First-principles data

compound	symmetry	functional	remark	energy of formation [eV per atom]	measured
Cd$_{4}$SSe$_{3}$	P3m1, #156	DFT (PBEsol)	-	-0.57	-
Co2Zn2GaSn	Amm2	DFT (PBEsol)	-	-0.15	-
NbB2	R-3m	RPA@r2SCAN	-	-0.67	NbB2 (P6/mmm): formation enthalpy = -60 kcal/mol (298 K)
FeMnPdPt	I$\bar{4}$m2, #119	PET-OMat-S (machine-learned potential)	-	-0.19	-
Al$_{7}$Ni	I4/mmm, #139	MACE-MPA-0 (machine-learned potential)	-	-0.10	-
S$_{2}$Se$_{2}$SnZr	C2/m, #12	rev-vdW-DF2	-	-0.90	-
Ag$_{3}$AuZn	P1, #1	r2SCAN meta-GGA	-	-0.05	-
Al$_{4}$Bi$_{4}$Ga$_{3}$In$_{3}$P$_{6}$	Cm, #8	PET-OMat-S (machine-learned potential)	-	-0.12	-
Cd$_{2}$Hg$_{2}$S$_{3}$Te	P4mm, #99	DFT-LDA	doubtful: it includes the strain energy of another functional's geometry	-0.30	-
Co$_{2}$GeTi	Pm$\bar{3}$m, #221	r2SCAN+rVV10	doubtful: it includes the strain energy of another functional's geometry	-0.35	Co2GeTi (Fm-3m): formation enthalpy = -237 kJ/mol (give or take 0.039, at 298 K, by direct synthesis calorimetry)
Sr2In2O2S3	C2/m	MACE-MPA-0 (machine-learned potential)	-	-1.65	-
I$_{6}$K$_{2}$NaU	Fm$\bar{3}$m, #225	r2SCAN meta-GGA	doubtful: it includes the strain energy of another functional's geometry	-1.50	-
Au$_{2}$W	P6/mmm, #191	optB86b-vdW	-	0.49	-
Cs2Cu2HfSe4	C222	PET-OMat-S (machine-learned potential)	-	-1.00	-
Mn$_{5}$O$_{13}$Sr$_{5}$	P4/m, #83	HSE06 hybrid DFT	not the ground state; doubtful: it includes the strain energy of another functional's geometry	-2.37	-
BaTaRhO6	P312	r2SCAN meta-GGA	-	-2.26	-